Calculated properties

| compound | space group | case | theory | remark | result | experiment |
|---|---|---|---|---|---|---|
| Ba2ScSnO6 | Fm-3m | In_Sn defect, substituted fraction x = 1/4 | DFT-r2SCAN | - | lattice constant a 8.338 Å; mean distance from the doped site to its 6 nearest neighbours 2.122 Å; change in volume per atom 0.763 % | - |
| KRhO2 | R-3m | N_O defect, 25% N doping | DFT-PBEsol | doubtful: the moment doesn't fit the electron count, so bands are partly filled on this k-mesh | theoretical widest gap near the Fermi level 0.917 eV; theoretical gap between filled and empty levels 0.000 eV | - |
| ThIrSi3 | I4mm | neutral Ar interstitial, under -2% of biaxial strain in the (001) plane (on the ordered crystal's own axes), 25-atom cell, from the pure elements | MACE-MPA-0 (machine-learned potential) | - | formation energy 1.45 eV | - |
| Ag2Cu3(101) | I4/mmm | 8.2 Å slab | EAM (force field) | - | surface energy 1.42 J/m2 | - |
| cubic antiperovskite Ca3GeO | - | - | DFT-HSE06 | - | theoretical widest gap near the Fermi level 0.618 eV; theoretical gap between filled and empty levels 0.618 eV | Ca3GeO (Imma): band gap 0.8 eV (powder, diffuse reflectance) |
| RuCoCuAl | F-43m | Ag_Ru defect, substituted fraction x = 1/8 | OFR2 | - | density of states within about 0.4 eV of the Fermi level 1.010 states/eV per atom; spin polarisation near the Fermi level -43.10 %; net spin moment of the cell 11.67 μB; largest spin moment on one atom 1.109 μB | - |
| Sn3GeS3Se5 | P3m1 | V_Se^× defect (site 3 of 5), 48-atom simulation cell | DFT-r2SCAN | doubtful | net spin moment of the cell 0.125 μB; largest spin moment on one atom 0.020 μB | - |
| PtAu7 | Fm-3m | neutral Au-on-Pt antisite, 32-atom cell | DFT-r2SCAN | - | mean outward shift of the defect site's first shell of neighbours 0.018 Å; largest shift of a host atom 0.018 Å | - |
| Ti6RuSi11 | P1 | middle dopant pair | DFT-HSE06 | - | density of states within about 0.4 eV of the Fermi level 0.352 states/eV per atom | - |
| Nb4AlSiC2 | P-6m2 | In substituting for Si, 1 in 4 | r2SCAN+SOC | - | substitution energy 1.11 eV | - |
| BaCoTaO5(110) | C2/c | 10.6 Å slab | HSE03 | - | electron affinity 2.87 eV | - |
| La3AuS6 | P-1 | - | SevenNet-0 (machine-learned potential) | - | volume 26.0 Å³/atom | - |
| Ag4In4TeSe7 | P1 | - | MS0 | doubtful: it includes the strain energy of another functional's geometry | formation energy -0.36 eV/atom | - |
| Ti4InC2P | P-6m2 | - | DFT-PBEsol | - | formation energy -0.93 eV/atom | - |
| MnAu2Ag6(001) | C2/m | 6.0 Å slab | SevenNet-l3i5 (machine-learned potential) | - | surface energy 0.78 J/m2 | - |
| HfZrTi3N5 | I4mm | C_N defect (next to 1 Hf, 4 Ti and 1 Zr), 20% C doping | DFT-r2SCAN | - | density of states within about 0.4 eV of the Fermi level 0.360 states/eV per atom | - |